Calculated properties

WTa₂S₄Se₂ (space group P3m1) by r2SCAN+D3(BJ) => volume 20 Å3/atom
Mg₂Sb₂O₇ (space group P1̄) by PBEsol => effective mass of electrons 0.33 m0
Cu4ZnPb (space group P-1), on the lattice of Cu4ZnGe by r2SCAN => mean nearest-neighbour (NN) spacing 2.459 Å, average distance from the Pb site to its 12 nearest neighbors 2.692 Å
AuIn2 (space group Pnma), -1.6% biaxial strain in the (100) plane by AM05 (remark: doubtful) => N(E) within ~0.4 eV of E_F 0.369 states/eV per atom
Mn₂GdSi₂ (space group I4/mmm), under biaxial strain of +1.6% in the (001) plane, other dimensions fixed by PBEsol => mean nearest-neighbour (NN) spacing 2.493 Å, shortest Si–neighbor distance in the first coordination shell 2.356 Å, longest center-to-vertex distance in the Si coordination polyhedron 2.516 Å
Al₂B₃As₃Sb₂ (space group Imm2), uniaxial strain ∥ [010]: +1% by PBEsol => volume 19 Å3/atom
MgO (space group Fm3̄m) by optPBE-vdW => volume 10 Å3/atom [measured: volume 9.35 Å³/atom (300 K, diffraction)]
palmierite-type Nb₂Ba₃O₈, +1% (0001) biaxial strain by r2SCAN0 => calculated minimum vertical band gap 7.290 eV
Fe₂YGe₂ (space group I4/mmm), +2.25% (001) biaxial strain by r2SCAN (remark: doubtful: it relaxed to a cell whose proportions differ from the given one's by over 8%) => N(E) within ~0.2 eV of E_F 0.404 states/eV per atom, spin polarisation of the electronic states near the Fermi level -28.99 %, largest local magnetic moment (spin contribution) 2.758 μ_B, ΔE vs. the undeformed cell 10.50 meV atom⁻¹, avg. in-plane stress (+ = tension) 4.370 GPa
Ni₂SiO₄ spinel, uniaxial strain ∥ [111]: -0.5% by HSE06 => volume 9 Å3/atom [measured: unstrained Ni2SiO4 (Fd-3m): volume 9.30 Å³/atom (296 K, diffraction)]
PbSnPd₆In₄ (space group C2/m) by r2SCAN => unit-cell edge length a 14.00 Å, unit-cell parameter b 4.647 Å, lattice parameter c 8.176 Å, density 10.85 g cm⁻³, mean nearest-neighbour (NN) spacing 2.793 Å, conventional unit cell angle β 125.0 °
Fe₂Zr₂GeSb (space group I4̄2d), ferromagnetically ordered by PBEsol => net magnetization 0.5 μ_B/atom